{"compound": "BaZrAu4Al4", "space_group": "P4mm, #99", "system": "at 4 GPa", "method": "MACE-MPA-0 (machine-learned potential)", "V/N [Å³ per atom]": 20}
{"compound": "AgSbSn2O6", "space_group": "R3, #146", "method": "DFT-PBE", "V/N [Å³ per atom]": 15}
{"compound": "HfSe2", "space_group": "P4_2/nmc, #137", "system": "at 0.5 GPa", "method": "DFT-PBE", "V/N [Å³ per atom]": 24}
{"compound": "TiTaRu2", "space_group": "Fm-3m, #225", "system": "at 3 GPa", "method": "revPBE", "V/N [Å³ per atom]": 15}
{"compound": "In2PSb", "space_group": "P3m1", "system": "-0.5% biaxial strain in the (11-20) plane", "method": "MACE-MPA-0 (machine-learned potential)", "V/N [Å³ per atom]": 31}
{"compound": "sphalerite-type CdTe", "method": "PET-OMat-S+D3(BJ) (machine-learned potential)", "V/N [Å³ per atom]": 35, "expt.": "volume 34.01 Å³/atom (diffraction)"}
{"compound": "Ga3Al5As8", "space_group": "P3m1, #156", "method": "DFT (LDA)", "V/N [Å³ per atom]": 22}
{"compound": "RuPdNi2Ge4", "space_group": "Pm, #6", "system": "+1.5% biaxial strain in the (001) plane", "method": "MACE-MPA-0 (machine-learned potential)", "V/N [Å³ per atom]": 15}
{"compound": "Ga2Al2N3Sb", "space_group": "Pm, #6", "system": "-0.75% biaxial strain in the (001) plane", "method": "DFT (r2SCAN)", "V/N [Å³ per atom]": 15}
{"compound": "CoRu3Si4", "space_group": "Pm", "system": "at 6 GPa", "method": "PET-OMat-S (machine-learned potential)", "V/N [Å³ per atom]": 13}
{"compound": "Li2NbSe2", "space_group": "P-4m2, #115", "method": "WC", "V/N [Å³ per atom]": 21}
{"compound": "beta-Sn3N4", "space_group": "P63/m", "system": "+1% biaxial strain in the (0001) plane", "method": "DFT-PBEsol", "V/N [Å³ per atom]": 17}
{"compound": "BaSrTi2O6", "space_group": "P4/mmm", "method": "DFT-PBE", "V/N [Å³ per atom]": 13}
{"compound": "rock-salt InSb", "space_group": "Fm-3m, #225", "method": "DFT-PBE", "V/N [Å³ per atom]": 29, "expt.": "InSb (F-43m): volume 33.85 Å³/atom (diffraction)"}
{"compound": "Ta3Ru2", "space_group": "P4/mmm, #123", "system": "+1% biaxial strain in the (100) plane", "method": "DFT-PBEsol", "V/N [Å³ per atom]": 16}
{"compound": "MgGePBi", "space_group": "R3m, #160", "system": "at 8 GPa", "method": "PET-MAD-S 1.6 (machine-learned potential)", "V/N [Å³ per atom]": 23}
{"compound": "IrNi3Si4", "space_group": "Pm", "method": "SevenNet-l3i5 (machine-learned potential)", "V/N [Å³ per atom]": 13}
{"compound": "cubic perovskite PbTiO3", "system": "at 10 GPa", "method": "MACE-MPA-0+D3(BJ) (machine-learned potential)", "V/N [Å³ per atom]": 12, "expt.": "PbTiO3 (P4mm) at ambient pressure: volume 12.67 Å³/atom (158 K, diffraction)"}
{"compound": "AlB2N3", "space_group": "Fmm2", "method": "r2SCAN+rVV10", "V/N [Å³ per atom]": 10}
{"compound": "Y3Sc2In3N8", "space_group": "Cm", "method": "DFT (LDA)", "V/N [Å³ per atom]": 13}
{"compound": "B3N2P", "space_group": "P3m1, #156", "method": "DFT-PBEsol", "V/N [Å³ per atom]": 8}
{"compound": "InAl3P2As2", "space_group": "Pm, #6", "system": "+2.4% biaxial strain in the (001) plane", "method": "DFT-PBE", "V/N [Å³ per atom]": 24}
{"compound": "rhombohedral BaTiO3", "system": "-1.6% biaxial strain in the (10-10) plane", "method": "DFT-PBE", "V/N [Å³ per atom]": 13, "expt.": "unstrained BaTiO3 (R3m): volume 12.83 Å³/atom (diffraction)"}
{"compound": "In3ScAl2N6", "space_group": "P31m, #157", "system": "-0.8% uniaxial strain along [11-20]", "method": "DFT-PBE", "V/N [Å³ per atom]": 14}